We ran PW91 on AlInSb2 [Amm2] (remark: doubtful: it relaxed to a cell whose proportions differ from the given one's by over 8%) and found that its ΔE_f is 0.04 eV per atom. We ran RPBE on Al2CoRh [P4/mmm] (uniaxially strained by +1.5% along [100], zero transverse strain) and found that its average DOS within approximately ±0.2 eV of the Fermi level is 0.410 states/eV per atom, its average v_F is 3.562 10⁵ m/s, its E_strain is 2.924 meV/atom and its axial stress under uniaxial loading (tensile positive) is 4.690 GPa. We ran Stillinger-Weber (force field) on Hg3Cd3Se2Te4 [P3m1] and found that its G_VRH is 18.95 GPa, its modulus of elasticity (Hill average) is 49.93 GPa, its elastic tensor component C11 is 73.18 GPa, its elastic tensor component C12 is 33.07 GPa, its elastic tensor component C13 is 30.43 GPa and its elastic tensor component C33 is 75.70 GPa. We ran r2SCAN on Ru2YSi2 [I4/mmm] (at 12 gigapascals) (remark: without LO-TO splitting) and found that its maximum zone-center phonon frequency (no LO-TO splitting) is 461 cm-1. When Mg2PBr [R3m] is calculated with PBE+D3(BJ), the electron effective mass is 0.19 m_e. We ran AM05 on TaAlSr2O6 [R-3] and found that its calculated E_gap is 3.66 eV. We ran PBEsol on InNi2Ag [F-43m] and found that its average DOS within approximately ±0.2 eV of the Fermi level is 0.615 states/eV per atom and its average v_F is 5.587 10⁵ m/s. We ran PBEsol on Sn3SiO8 [R-3] (biaxial ε_∥ = +0.8%, (0001) plane) and found that its V/N is 10.2 Å³/atom. We ran r2SCAN on Cu [Fm-3m] (biaxial ε_∥ = +3%, (110) plane) and found that its average DOS within approximately ±0.2 eV of the Fermi level is 0.291 states/eV per atom, its average v_F is 11.40 10⁵ m/s, its E_strain is 16.62 meV/atom and its average in-plane stress (tensile positive) is 7.640 GPa. We ran PBE on AlTiC2 [P4/mmm] and found that its bulk modulus is 214 GPa. When PdPt3Ge2Si2 [Pm] (at 8 gigapascals) is calculated with PBEsol, the average DOS within approximately ±0.2 eV of the Fermi level is 0.247 states/eV per atom. When NbSi3C4 [P3m1] is calculated with rev-vdW-DF2, the V/N is 11.4 Å³/atom. When Nb3TaP4 [Pm] (+1% uniaxial strain parallel to [001]) is calculated with PET-OMAD-S (machine-learned potential), the E_strain is 0.818 meV/atom and the axial stress under uniaxial loading (tensile positive) is 1.693 GPa. As measured, unstrained BaAg2GeS4 (I-42m) has a volume of 23.36 Å³/atom (diffraction). We ran PET-OMat-S+D3(BJ) (machine-learned potential) on BaAg2GeS4 [I-42m] (+1% biaxial strain in the (001) plane) and found that its V/N is 23.3 Å³/atom. When Al3Zr4 [P6/mmm] (biaxial ε_∥ = +1.2%, (0001) plane) is calculated with LAK, the average DOS within approximately ±0.2 eV of the Fermi level is 0.398 states/eV per atom. We ran PET-MAD-S 1.6 (machine-learned potential) on AlB6N4As3 [Cm] (remark: doubtful: it relaxed to a cell whose proportions differ from the given one's by over 8%) and found that its bulk modulus is 112 GPa. When Mo2W2SeTe7 [Pm] is calculated with r2SCAN (remark: doubtful: it includes the strain energy of another functional's geometry), the ΔE_f is -0.23 eV per atom. When SrCaO4 [I422] (-1.5% uniaxial strain parallel to [001]) is calculated with PBEsol, the lowest Γ-point phonon frequency excluding acoustic modes (imaginary reported as negative) is 166.7 cm-1. When Mo3W [C2/m] is calculated with r2SCAN, the V/N is 15.8 Å³/atom. When Ga3Fe14Sm2C2 [C2/m] is calculated with PBE, the lattice parameter a is 9.763 Å, the cell parameter along the b axis is 8.649 Å, the cell length c is 6.517 Å and the lattice angle β of the conventional cell is 98.30 degrees. We ran EAM (force field) on Co6MoAl [P-6m2] (biaxial ε_∥ = +1.6%, (11-20) plane) and found that its E_strain is 3.704 meV/atom and its average in-plane stress (tensile positive) is 3.164 GPa. We ran LDA on Al2PAs [R3m] (-1.5% uniaxial strain parallel to [0001]) and found that its orientationally averaged effective hole mass (harmonic average) is 0.287 m_e, its E_strain is 2.150 meV/atom and its axial stress under uniaxial loading (tensile positive) is -2.166 GPa. When B4PSb3 [Amm2] is calculated with PBE, the V/N is 16.6 Å³/atom. We ran LDA on Lu2GaScO6 [P-6m2] (+3% uniaxial strain along [1-100]) and found that its cell length c is 11.65 Å, its ρ_calc is 7.602 g cm⁻³, its mean distance to the closest neighbouring atom is 2.011 Å, its minimum first-shell distance around Ga is 1.862 Å, its first-shell Ga bond distance (max.) is 2.036 Å and its average transverse strain is -1.013 %. When AlBNAs [R3m] (biaxial ε_∥ = -2.25%, (10-10) plane) is calculated with LDA, the V/N is 11.7 Å³/atom. When Al2YScO6 [R32] (at 6 gigapascals) is calculated with PBEsol, the V/N is 9.5 Å³/atom. We ran SevenNet-l3i5 (machine-learned potential) on IrFeVGe [F-43m] (remark: not the ground state) and found that its lowest Γ-point phonon frequency excluding acoustic modes (imaginary reported as negative) is 82.78 cm-1. We ran MACE-MPA-0 (machine-learned potential) on PbCdCa3Li3 [R-3m] and found that its V/N is 28.0 Å³/atom. We ran PET-OMat-S (machine-learned potential) on Al10MoW [P312] and found that its ΔE_f is -0.19 eV per atom. We ran GW (G0W0@PBE) on GeSi7 [P-43m] (-1% uniaxial strain parallel to [111]) and found that its calculated minimum direct band gap is 0.778 eV. When GeSi4C4Sn [P3m1] (biaxial ε_∥ = +1.6%, (11-20) plane) is calculated with PBE, the ε_⊥ (normal to the (11-20) plane) is -0.709 %. We ran PBEsol on 2H-SiGe (biaxial ε_∥ = +2.4%, (10-10) plane) and found that its cell length c is 6.618 Å, its ρ_calc is 3.761 g cm⁻³, its mean distance to the closest neighbouring atom is 2.411 Å, its minimum first-shell distance around Si is 2.411 Å, its first-shell Si bond distance (max.) is 2.464 Å and its ε_⊥ (normal to the (10-10) plane) is -1.032 %.